Task: estimate the GGA-PBEsol result for Ba2FeO2F2 [I4/mmm].
Answer: lowest zone-centre optic mode frequency (negative when imaginary) 88.36 cm⁻¹

Q: What does GGA-PBEsol give for ZnCdSSe [Cm, No. 8] (under an applied pressure of 0.5 GPa) (remark: doubtful)?
A: The εs is 9.9.

Task: estimate the HSEsol+SOC result for PtNi2Si2 [P4/mbm, No. 127].
Answer: average DOS within approximately ±0.2 eV of the Fermi level 0.098 states/eV per atom

Q: What does TPSSh give for Ca2SnSe2S [Imm2, No. 44] (under biaxial strain of +0.75% in the (001) plane)?
A: The computed Eg^dir is 1.879 eV.

Task: estimate the r²SCAN result for ScGa2AlN4 [Pmm2] (+1% uniaxial strain along [100]).
Answer: distance from Al to its farthest first-shell neighbor 1.930 Å and ⟨ε⊥⟩ -0.275 %

Q: What does r²SCAN give for BaCaS2 [R-3m, No. 166]?
A: The atomic volume is 27.9 A^3/atom.

Task: estimate the LDA result for CClN [Pmmn] (at 6 GPa).
Answer: atomic volume 13.7 A^3/atom
In experiments on CClN (Pmmn) at ambient pressure, the volume is 21.63 Å³/atom (diffraction).

Q: What does HSE give for MgZr3 [I4/mmm, No. 139] (under biaxial strain of +1.5% in the (001) plane)?
A: The atomic volume is 22.8 A^3/atom.

Task: estimate the r²SCAN result for dinickel silicide (Ni2Si) [Pmmn, No. 59] (fixed Ni2Ge cell).
Answer: mean NN distance 2.318 Å and average distance from the Si site to its 11 nearest neighbors 2.514 Å

Q: What does r²SCAN give for Cs6OTeS [P3m1, No. 156]?
A: The electron band mass is 0.41 m₀.

Q: What does r2SCAN+rVV10 give for In2BAlSb2P2 [P1, No. 1] (remark: doubtful)?
A: The electron band mass is 0.20 m₀.

Q: What does HSE06+D3(BJ) give for Ga4Te3Se [P3m1] (at 6 GPa)?
A: The computed Eg^dir is 1.172 eV.

Task: estimate the GGA-PBEsol result for MgAgZn2 [P4/mmm].
Answer: average DOS within approximately ±0.2 eV of the Fermi level 0.302 states/eV per atom, average vF 11.48 10⁵ m/s, free-carrier plasma energy averaged over all directions 8.904 eV, free-carrier plasma energy in the ab plane 9.111 eV, intraband plasma energy for polarisation parallel to the c axis 8.475 eV and directionally averaged resistivity–mean free path product 8.012 10⁻¹⁶ Ω m²

Task: estimate the PBEsol+DMFT result for Ca2VO4 [I4/mmm, No. 139].
Answer: largest local d moment surviving at long times in the paramagnet 0.634 μ_B, maximum instantaneous local moment of a d shell 1.572 μ_B and m*/m_band 2.000

Q: What does HSE give for MgGa2TiO6 [R3, No. 146] (fixed MgAl2TiO6 cell)?
A: The computed energy band gap is 5.36 eV.

Q: What does r²SCAN give for Na3Li3TePo2 [Imm2, No. 44] (+0.75% uniaxial strain parallel to [001])?
A: The distance from Na to its farthest first-shell neighbor is 3.645 Å and the ⟨ε⊥⟩ is -0.197 %.

Q: What does GGA-PBEsol give for MnCd3O4 [Pmmm, No. 47] (remark: not the ground state; without LO-TO splitting)?
A: The ω_max(Γ) is 441 cm⁻¹.

Task: estimate the WC result for Cu2HgSiSeS2Te [Cm, No. 8] (-1% uniaxial strain parallel to [100]).
Answer: computed energy band gap 0.25 eV

Task: estimate the HSE result for titanium monosulfide (TiS) [P-62m, No. 189] (remark: without LO-TO splitting).
Answer: ω_max(Γ) 456 cm⁻¹

Q: What does LDA give for Ta3In3Al2 [P-62m]?
A: The average DOS within approximately ±0.2 eV of the Fermi level is 0.484 states/eV per atom.

Q: What does GGA-PBEsol give for scandium(III) selenide (Sc2Se3) [R-3, No. 148]?
A: The Debye temperature from elastic wave velocities is 306.6 K.

Q: What does B3PW91 give for CaZnPH [R-3m]?
A: The computed Eg^dir is 3.398 eV.

Q: What does revTPSS give for zinc metastannate (ZnSnO3) [Amm2, No. 38]?
A: The electron band mass is 0.22 m₀.

Q: What does PET-OMat-S (machine-learned potential) give for VNb2Pt [P42/mmc]?
A: The G_VRH is 89.12 GPa, the VRH-averaged elastic modulus E is 233.5 GPa, the C11 is 397.2 GPa, the C12 is 113.8 GPa, the C13 is 107.3 GPa and the C33 is 393.9 GPa.